At the DFT-r2SCAN level, a two-dimensional structure of MoSe₂ (under an in-plane biaxial strain of +2%) shows an electron affinity (EA) of 4.34 eV.
According to PET-MAD-S 1.6 (machine-learned potential), trigonal BiSnInAg₉ (#156) (remark: without LO-TO splitting) has a highest phonon wavenumber at q = 0 (without LO–TO splitting) of 136 cm-1.
According to DFT-r2SCAN, half-Heusler NiScSb has a theoretical bandgap energy of 0.36 eV. When NiScSb (F-43m) is measured, the band gap is 0.38 eV (Arrhenius fit of resistivity).
At the r2SCAN+D3(BJ) level, cubic WRbO₃ (#221) shows an atomic volume of 12.4 Å³/atom.
At the PET-OMat-S (machine-learned potential) level, trigonal Ge₂SbInTe₅ (#156) (P3m1 ordering, 40% unlike pairs) (remark: doubtful: it includes the strain energy of another functional's geometry) shows an energy measured from that of the P3m1 ordering with an unlike-pair fraction of 20% of -2.154 meV/atom.
According to DFT-r2SCAN, VPt2S3Se3 (P3m1) has a N(E) within ~0.2 eV of EF of 0.268 states/eV per atom, a spin polarisation near the Fermi level of 71.12 % and a maximum site-projected spin moment of 1.454 μ_B.
At the MACE-MPA-0 (machine-learned potential) level, MnO2 (P42nm) (at 8 GPa) shows an atomic volume of 9.3 Å³/atom. Experiment gives MnO2 (P42/mnm) at ambient pressure a volume of 9.25 Å³/atom (diffraction).
According to DFT (LDA), monoclinic PtSnS₄ (#12) has a theoretical minimum direct band gap of 1.143 eV.
According to DFT-PBEsol, orthorhombic ordered W₀.₂₅Mo₀.₇₅Te₂ (#25) has a theoretical minimum direct band gap of 0.847 eV.
At the PBE+D3(BJ) level, monoclinic AlGa₂LuO₆ (#8) ((001) biaxial strain, ε∥ = +3%, ε⊥ = 0) shows a theoretical bandgap energy of 2.06 eV.
At the PBE+D3 level, monoclinic ordered SnSe₁.₂₅S₀.₇₅ (#8) ([100] axis strained by +1%, remaining dimensions unchanged) shows a theoretical minimum direct band gap of 0.418 eV.
At the PET-MAD-S 1.6+D3(BJ) (machine-learned potential) level, InGaS2 (R3m) shows an elastic tensor component C44 of 11.32 GPa.
According to PET-MAD-S 1.6 (machine-learned potential), orthorhombic ordered Ge₀.₅Si₀.₅O₂ (#65) (uniaxially strained by +1% along [010]) has an atomic volume of 8.6 Å³/atom.
According to DFT-PBEsol, B2 TiRu (Pm-3m) has a bulk modulus B of 235 GPa.
At the DFT-PBE level, tetragonal NbVO₄ (#115) (under an applied pressure of 6 GPa) shows a net spin moment of 0.33 μB/atom.
According to DFT-PBEsol, cubic Ni₇Cu (#225) has an elastic tensor component C44 of 142.9 GPa, a maximum site-projected spin moment of 0.626 μ_B, a VRH Poisson's ratio of 0.307, an isotropic aggregate VP of 6.117 km/s, a transverse elastic wave velocity in the polycrystal of 3.229 km/s and an elastic Debye temperature θD of 491.1 K.
At the DFT-PBEsol level, CoIrNi2Si4 (Pm) shows an atomic volume of 12.4 Å³/atom.
According to DFT-PBEsol, CaZrTa2O8 (C2) (-1% biaxial strain in the (100) plane) has a me* of 1.13 m0.
At the DFT-r2SCAN level, VTaO4 (R-3m) shows a net spin moment of 0.33 μB/atom.
According to PBE+D3(BJ), trigonal ordered W₀.₅Mo₀.₅S₁.₅Se₀.₅ (#156) (under biaxial strain of -1.6% in the (0001) plane) has a lattice parameter a of 3.132 Å, a length of lattice vector c of 24.65 Å, a density ρ of 7.217 g cm⁻³, a mean nearest-neighbor separation of 2.416 Å, a shortest W–neighbor distance in the first coordination shell of 2.396 Å and a largest W–ligand distance in the first coordination shell of 2.519 Å.
According to DFT-PBE, monoclinic MgPtSe₂ (#12) has a density ρ of 7.230 g cm⁻³, a mean nearest-neighbor separation of 2.572 Å, a lattice parameter a of 8.386 Å, a unit-cell parameter b of 3.785 Å, a length of lattice vector c of 5.790 Å and a β (conventional cell) of 109.4 degrees.
At the DFT-PBE level, NaMn2InTe4 (I-42m) (+3% uniaxial strain along [110]) shows a lattice parameter a of 6.719 Å, a length of lattice vector c of 12.38 Å, a density ρ of 4.509 g cm⁻³, a mean nearest-neighbor separation of 2.786 Å, a shortest Na–neighbor distance in the first coordination shell of 3.050 Å and a largest Na–ligand distance in the first coordination shell of 3.053 Å.
According to DFT-PBEsol, orthorhombic PdGe (#51) has a N(E) within ~0.2 eV of EF of 0.354 states/eV per atom.
At the r2SCAN0 level, tetragonal LaLiCs₂Cl₆ (#123) (under biaxial strain of -3% in the (001) plane) shows a theoretical bandgap energy of 5.94 eV.
At the DFT-PBE level, rhombohedral ordered PtSi₀.₂₅Ge₀.₇₅ (#146) (fixed Co₄SiGe₃ cell) shows a Fermi-level density of states of 0.238 states/eV per atom.
At the DFT-PBE level, hexagonal MgS (#186) (under an applied pressure of 6 GPa) shows an atomic volume of 21.5 Å³/atom. As measured, MgS (Fm-3m) at ambient pressure has a volume of 17.61 Å³/atom (diffraction).
According to DFT-r2SCAN, a two-dimensional structure of AlSe (+1.5% uniaxial strain along the shortest lattice vector, other dimensions fixed) has a hole conductivity effective mass (directional harmonic mean) of 0.729 m0, a ΔE vs. the undeformed cell of 1.469 meV/atom and a uniaxial membrane stress (negative in compression) of 0.675 N/m.
At the GW (G0W0 from PBE) level, cubic ZrNF (#216) shows a theoretical bandgap energy of 4.48 eV.
According to HSEsol, YCu2GaO4 (P-3m1) (on the lattice of ScCu2GaO4) has a theoretical bandgap energy of 2.65 eV.
According to DFT-PBE, orthorhombic RuZrPbSrO₆ (#47) has a N(E) within ~0.2 eV of EF of 0.484 states/eV per atom.
According to DFT-PBE, LiMnO2 (P-1) (-1.5% biaxial strain in the (001) plane) has a hole conductivity effective mass (directional harmonic mean) of 2.133 m0, a maximum site-projected spin moment of 3.458 μ_B, a ΔE vs. the undeformed cell of 4.135 meV/atom and an average in-plane normal stress (+ tensile, − compressive) of -4.364 GPa. When unstrained LiMnO2 (Pmmn) is measured, the ordered moment is 3.69 μB (for Mn, 11 K, neutron powder diffraction).
According to DFT (LDA), Sn3C2Si (Cm) has a N(E) within ~0.2 eV of EF of 0.357 states/eV per atom.